Simulation summary

DFT-HSE06 gives Si4C3Ge [I-42m] a calculated energy gap of 0.8 eV. MS1 gives half-Heusler YPdSb (-3.6% biaxial strain parallel to (001), zero out-of-plane strain) a calculated energy gap of 0.3 eV. PBEsol+DMFT gives Mg2NiAu4 [I4/mmm] a calculated energy gap of 0.0 eV. DFT-HSE06 gives Cd2HgZn3S6 [P3m1] a calculated energy gap of 1.9 eV. DFT-HSE06 gives InGa2P3 [Cmc2_1] ((100)-plane biaxial strain: -2.4%) a calculated energy gap of 1.8 eV. GW (G0W0@PBEsol) predicts that Al2PAs [P21/m] has a calculated energy gap of 0.8 eV. HSE12 predicts that MoGa [Cmcm] has a calculated energy gap of 0.0 eV. WC gives CuCNTe [P63mc] a calculated energy gap of 1.4 eV. evGW@r2SCAN gives Ba2InO3F [P4/nmm] (-1% biaxial strain in the (001) plane) a calculated energy gap of 4.2 eV. In the lab, unstrained Ba2InO3F (P4/nmm) shows a band gap of 4.28 eV (powder, diffuse reflectance). HISS+SOC predicts that Cu2HfSTe2 [C2/m] has a calculated energy gap of 1.1 eV. M05-2X predicts that BaMnZnF6 [P312] has a calculated energy gap of 8.8 eV. DFT-r2SCAN gives LaYInZn [F-43m] a calculated energy gap of 0.0 eV.